When the ZrNi4Si2(211) surface (No. 136) (ISPIN = 1) is calculated with r2SCAN, the work function is 4.61 eV.
We ran r2SCAN on the Lu5Pd2Cu(001) surface (No. 140) and found that its work function is 3.63 eV.
When the (201) surface of CaCu4Al (Cmmm) is calculated with r2SCAN, the work function is 3.75 eV.
When the VNi2Be(11-21) surface (No. 194) (ISPIN = 1) is calculated with PBEsol, the work function is 4.73 eV.
We ran r2SCAN on the (112) surface of CaGdPt2 (P4/mmm) and found that its work function is 3.19 eV.
When the CaTbPd2P2(10-14) surface (No. 194) is calculated with r2SCAN, the work function is 3.91 eV.
We ran r2SCAN on the (20-1) surface of Ti5O (C2/c) and found that its work function is 4.45 eV.
When the (211) surface of B2 NiAl (Pm-3m) (no spin) is calculated with r2SCAN, the work function is 4.68 eV. In experiments on NiAl (Pm-3m), the work function is 4.8 eV (single crystal, (110) face).
When the HfAuIn(210) surface (No. 216) is calculated with r2SCAN, the work function is 4.12 eV.
We ran r2SCAN on the CuAs(20-21) surface (No. 194) and found that its work function is 4.90 eV.
When the Mn2Co3Ni(021) surface (No. 65) is calculated with r2SCAN, the work function is 3.94 eV.
When the Zr11C10O2(0001) surface (No. 164) is calculated with PBEsol, the work function is 5.27 eV.
When the L21 ScCo2Ge(210) surface is calculated with r2SCAN, the work function is 3.80 eV.
When the V5Mn2Ru(112) surface (No. 123) is calculated with r2SCAN, the work function is 4.62 eV.
When the Fe5Pt4Au(001) surface (No. 129) is calculated with r2SCAN, the work function is 4.60 eV.
We ran r2SCAN on the Y6Pt7Cu(41-50) surface (No. 148) and found that its work function is 3.36 eV.
We ran r2SCAN on the NiPd3(103) surface (No. 123) and found that its work function is 4.82 eV.
When the (0001) surface of Zr5Mo2Ge2C6 (P63/mmc) is calculated with r2SCAN, the work function is 5.61 eV.
We ran r2SCAN on the Ti2BN(110) surface (No. 141) and found that its work function is 3.59 eV.
We ran r²SCAN+rVV10 on the La3Sb3N(110) surface (No. 12) and found that its work function is 3.04 eV.
When the NiCu4Ge(102) surface (No. 129) is calculated with r2SCAN, the work function is 4.50 eV.
We ran r2SCAN on the AlZr4N3(10-12) surface (No. 194) and found that its work function is 3.05 eV.
When the BaHfZrOs3PtAl2(001) surface (No. 59) is calculated with PBEsol, the work function is 2.26 eV.
When the (110) surface of ZrZn3 (Pm-3m) is calculated with r2SCAN, the work function is 4.03 eV.